First-principles data

[DFT (r2SCAN)] lanthanum cobaltite (Imma), (010) plane strained biaxially by -4.5%: density of states within about 0.2 eV of the Fermi level = 0.201 states/eV per atom, spin polarisation near the Fermi level = -3.54 %, largest spin moment on one atom = 1.425 μB
[DFT-LDA] AlPN2 (Pmma): density of states within about 0.2 eV of the Fermi level = 0.252 states/eV per atom
[DFT-LDA] EuScAl8 (C2/m), -2.25% [010] uniaxial strain: density of states within about 0.2 eV of the Fermi level = 0.532 states/eV per atom, spin polarisation near the Fermi level = 15.77 %, largest spin moment on one atom = 6.513 μB, energy relative to the unstrained cell = 1.504 meV/atom, uniaxial stress, positive in tension = -1.050 GPa
[DFT-LDA] SnSi3 (P21/m): density of states within about 0.2 eV of the Fermi level = 0.200 states/eV per atom
[DFT (PBEsol)] CuBiOTe (P4/nmm), (100) plane strained biaxially by +2% (remark: doubtful): density of states within about 0.2 eV of the Fermi level = 0.114 states/eV per atom
[rev-vdW-DF2] In3GaSe4 (Cmmm), +1.5% [001] uniaxial strain: density of states within about 0.2 eV of the Fermi level = 0.380 states/eV per atom
[DFT (PBEsol)] Hf2TiC3 (Immm): density of states within about 0.2 eV of the Fermi level = 0.147 states/eV per atom, Drude plasma energy (mean over directions) = 3.483 eV, resistivity times mean free path, ρλ (mean over directions) = 26.61 10⁻¹⁶ Ω m²
[DFT (PBEsol)] TaTiCN (P4/mmm), +3.6% shear, axes [001] and [100]: density of states within about 0.2 eV of the Fermi level = 0.347 states/eV per atom, mean Fermi velocity = 7.886 10⁵ m/s
[rev-vdW-DF2] NiCu2 (I4/mmm) (remark: doubtful): density of states within about 0.2 eV of the Fermi level = 0.649 states/eV per atom
[DFT (r2SCAN)] GeSi3C3Sn (P3m1), +1% [1-100] uniaxial strain: density of states within about 0.2 eV of the Fermi level = 0.139 states/eV per atom
[PBE+D3(BJ)] calcium copper oxychloride (I4/mmm), +1.2% shear, axes [110] and [001]: density of states within about 0.2 eV of the Fermi level = 0.126 states/eV per atom, energy relative to the unstrained cell = 0.194 meV/atom, shear stress = 0.324 GPa
[revPBE] Hf3ZrN4 (Pm-3m): density of states within about 0.2 eV of the Fermi level = 0.334 states/eV per atom, shear modulus (Hill average) = 150.5 GPa, Young's modulus (Hill average) = 377.6 GPa, elastic constant C11 = 547.6 GPa, elastic constant C12 = 111.0 GPa, elastic constant C44 = 116.8 GPa
[DFT (r2SCAN)] CoAu2Cu (C2/m), (100) plane strained biaxially by +2%: density of states within about 0.2 eV of the Fermi level = 0.518 states/eV per atom, mean Fermi velocity = 4.805 10⁵ m/s, spin polarisation near the Fermi level = -48.01 %, largest spin moment on one atom = 2.098 μB
[MS2] Ti2WSi2Ge4 (C2), +2.4% [010] uniaxial strain: density of states within about 0.2 eV of the Fermi level = 0.302 states/eV per atom
[LAK] HfMoN2 (P-6m2): density of states within about 0.2 eV of the Fermi level = 0.215 states/eV per atom, mean Fermi velocity = 2.035 10⁵ m/s
[DFT (r2SCAN)] B2 NiAl (Pm-3m): density of states within about 0.2 eV of the Fermi level = 0.400 states/eV per atom, mean Fermi velocity = 7.550 10⁵ m/s, shear modulus (Hill average) = 83.82 GPa, Young's modulus (Hill average) = 217.0 GPa, elastic constant C11 = 230.2 GPa, elastic constant C12 = 148.8 GPa [experiment: shear modulus 71.5 GPa (B2, 298 K), Young's modulus 190 GPa, C11 212 GPa, C12 143 GPa (B2, single crystal, 298 K)]
[MS2] ZrCrN2 (P-6m2) (remark: not the ground state): density of states within about 0.2 eV of the Fermi level = 0.375 states/eV per atom, mean Fermi velocity = 4.893 10⁵ m/s, spin polarisation near the Fermi level = 13.61 %, largest spin moment on one atom = 2.874 μB
[DFT (PBE)] rock-salt HfN (Fm-3m): density of states within about 0.2 eV of the Fermi level = 0.298 states/eV per atom, mean Fermi velocity = 11.15 10⁵ m/s, shear modulus (Hill average) = 155.6 GPa, Young's modulus (Hill average) = 392.1 GPa, elastic constant C11 = 599.3 GPa, elastic constant C12 = 109.2 GPa [experiment: shear modulus 174 GPa (rock salt), Young's modulus 411 GPa (rock salt), C11 679 GPa (295 K, neutron scattering), C12 119 GPa (rock salt)]
[DFT (PBEsol)] CrNi3 (I4/mmm), at 6 GPa: density of states within about 0.2 eV of the Fermi level = 0.926 states/eV per atom, mean Fermi velocity = 2.523 10⁵ m/s, spin polarisation near the Fermi level = 32.79 %, largest spin moment on one atom = 1.128 μB
[DFT-LDA] AgGaSSe (Pm): density of states within about 0.2 eV of the Fermi level = 0.363 states/eV per atom
[DFT (PBEsol)] trinickel aluminide (Pmmn): density of states within about 0.2 eV of the Fermi level = 1.200 states/eV per atom
[DFT (PBEsol)] PtPd3Ge2Si2 (Pm): density of states within about 0.2 eV of the Fermi level = 0.240 states/eV per atom
[LAK] neodymium orthoferrite (Pm-3m), at 5 GPa (remark: not the ground state): density of states within about 0.2 eV of the Fermi level = 1.346 states/eV per atom, spin polarisation near the Fermi level = 76.47 %, largest spin moment on one atom = 3.524 μB [experiment: NdFeO3 (orthorhombic perovskite, Pnma) at ambient pressure: ordered moment 4.6 μB (for Fe, neutron diffraction)]
[rSCAN] L10 TiGa: density of states within about 0.2 eV of the Fermi level = 0.630 states/eV per atom, mean Fermi velocity = 4.629 10⁵ m/s
[DFT-LDA] L12 NbRu3 (Pm-3m): density of states within about 0.2 eV of the Fermi level = 1.153 states/eV per atom, mean Fermi velocity = 4.748 10⁵ m/s
[WC] TaTiCo6 (P-6m2): density of states within about 0.2 eV of the Fermi level = 1.155 states/eV per atom
[DFT (PBEsol)] indium bismuthide (C2/m), at the lattice parameters of InSb: density of states within about 0.2 eV of the Fermi level = 0.494 states/eV per atom, mean Fermi velocity = 11.93 10⁵ m/s
[DFT (PBE)] NiRu (R-3m), +2.4% biaxial strain in the (0001) plane: density of states within about 0.2 eV of the Fermi level = 1.569 states/eV per atom, mean Fermi velocity = 2.944 10⁵ m/s, energy relative to the unstrained cell = 23.46 meV/atom, mean in-plane stress, positive in tension = 11.76 GPa
[DFT (PBEsol)] NiSi2 (Fm-3m), -2% uniaxial strain along [001]: density of states within about 0.2 eV of the Fermi level = 0.295 states/eV per atom, mean Fermi velocity = 6.505 10⁵ m/s, energy relative to the unstrained cell = 1.283 meV/atom, uniaxial stress, positive in tension = -1.859 GPa
[DFT (r2SCAN)] TaMo7 (C2/m), at 8 GPa: density of states within about 0.2 eV of the Fermi level = 0.502 states/eV per atom
[PW91] TaNbCN (P3m1), biaxially strained by +2.4% in the (0001) plane, cell otherwise fixed: density of states within about 0.2 eV of the Fermi level = 0.673 states/eV per atom
[DFT (r2SCAN)] B2 WMo: density of states within about 0.2 eV of the Fermi level = 0.468 states/eV per atom, mean Fermi velocity = 6.553 10⁵ m/s